DFT results

At the r²SCAN+rVV10 level, orthorhombic MoO3 shows an atomic volume of 12.4 Å3/atom. In experiments on it, the volume is 12.68 Å³/atom (293 K, diffraction).
At the r²SCAN+rVV10 level, K2NaInI4 (space group P2/m) shows an atomic volume of 40.2 Å3/atom.
According to HSE, HfTaN (space group Cmmm) has a computed VBM–CBM gap of 0.00 eV.
According to r²SCAN, chalcopyrite MgGeP2 (biaxially strained by -2% in the (100) plane) has an energy difference ΔE with respect to the unstrained lattice of 5.993 meV atom⁻¹ and a mean biaxial stress (tension positive) of -2.222 GPa.
At the GGA-PBEsol level, NiAuIn (space group Imma) shows a bulk modulus K of 118 GPa.
At the GGA-PBEsol level, CaMgRh2C2 (space group Fmmm) shows a density of 5.587 g/cm3, an average nearest-neighbor distance of 2.062 Å, a cell length a of 7.612 Å, a lattice parameter b of 7.619 Å, a cell length c of 12.06 Å and an average nearest-neighbor distance at the 2-coordinate C site of 1.906 Å.
At the LDA level, BaLaNi2Sb2 (space group P-3m1) (remark: doubtful: it includes the strain energy of another functional's geometry) shows a formation energy per atom of -0.75 eV/atom.
According to HLE16, RbCdP (space group P-6m2) has a computed direct band gap of 1.082 eV.
According to LDA, Li2TlCl3 (space group Immm) has an electron effective mass m* of 0.56 mₑ.
According to Stillinger-Weber (force field), ordered HgSe0.5Te0.5 (space group P3m1) (remark: without LO-TO splitting) has a highest-frequency Γ mode without LO–TO splitting of 208 1/cm.
According to HSE, Na2ZnGeSeS3 (space group Cm) (on the lattice of Na2ZnSnSeS3) has a computed direct band gap of 2.228 eV.
At the revTPSS level, B3P2Sb (space group P3m1) (biaxially strained by -1.5% in the (0001) plane) shows an atomic volume of 13.3 Å3/atom.
At the GGA-PBEsol level, InVSe2 (space group P-6m2) ([0001]–[1-100] shear strain: +0.75%) (remark: without LO-TO splitting) shows a highest-frequency Γ mode without LO–TO splitting of 384 1/cm.
According to GGA-PBEsol, BaSe3 (space group P4/mbm) has a bulk modulus K of 48 GPa.
According to GGA-PBEsol, ScInCdSe3 (space group Cmcm) has a lowest Γ-point phonon frequency excluding acoustic modes (imaginary reported as negative) of -29.26 1/cm, an average high-frequency dielectric constant of 12.03 and a long-wavelength refractive index n∞ averaged over polarisation directions of 3.468.
According to LDA, In3PAs2 (space group I-4m2) has a bulk modulus K of 63 GPa.